First-principles data

When Pb2VO2(SeO3)2Cl (monoclinic) is measured, the band gap is 2.41 eV. When Pb2VO2(SeO3)2Cl (P21) is calculated with G0W0 with spin-orbit coupling, the calculated band gap is 3.27 eV.
We ran HSE on the calcium silver vanadium oxide Ca$_{12}$AgV$_7$O$_{32}$ (No. 1) and found that its calculated band gap is 2.31 eV.
When Ba8 H2 O1 Sb4 (No. 139) is calculated with G0W0 with spin-orbit coupling, the calculated band gap is 1.31 eV.
When F48 N16 S15 Te1 (No. 8) is calculated with HSE06+D3, the calculated band gap is 3.82 eV.
When Al2 As1 Cu1 Se2 (No. 119) is calculated with HSE, the calculated band gap is 1.85 eV.
We ran r²SCAN+U on the calcium manganese oxide CaMn$_4$O$_8$ (No. 2) and found that its calculated band gap is 1.11 eV.
In experiments on SrAl2O4 (P21), the optical gap is 6.5 eV (onset of fundamental absorption in VUV spectra). When strontium aluminate (SrAl$_2$O$_4$) (No. 5) is calculated with r²SCAN, the calculated band gap is 4.88 eV.
When Ce3Th4O14 (C2/m) is calculated with HSE, the calculated band gap is 3.54 eV.
We ran PBE0 on the calcium lanthanum silver fluoride Ca$_2$LaAgF$_8$ (No. 139) and found that its calculated band gap is 6.33 eV.
Experiment gives LaAgSb2 (P4/nmm) a band gap of 0 eV (a metal, no gap). When the lanthanum silver antimonide LaAgSb$_2$ (No. 129) is calculated with r²SCAN+rVV10, the calculated band gap is 0.00 eV.